SnPb2Se3 (#164)
functional: hybrid DFT (HSE06)
calculated band gap: 0.39 eV
lab value: SnPb2Se3 (alloy, Fm-3m): band gap = 0.1 eV (film, doped, 2 K, infrared Landau-level magneto-spectroscopy)